Simulation summary

compound & space group & system & functional & result & measured \\
\hline
Sr2P2O7 & Pnma & - & r2SCAN & volume 14.4 Å³ per atom & volume 14.34 Å³/atom (diffraction) \\
Sr2VN3 & Cmce & electrons & HSE06 with spin–orbit coupling & Seebeck coefficient at 300 K (doping 1e+18 per cm³) -497 μV/K; Seebeck coefficient at 300 K (doping 1e+19 per cm³) -301 μV/K; Seebeck coefficient at 300 K (doping 1e+20 per cm³) -129 μV/K; Seebeck coefficient at 300 K (doping 1e+21 per cm³) -35 μV/K & - \\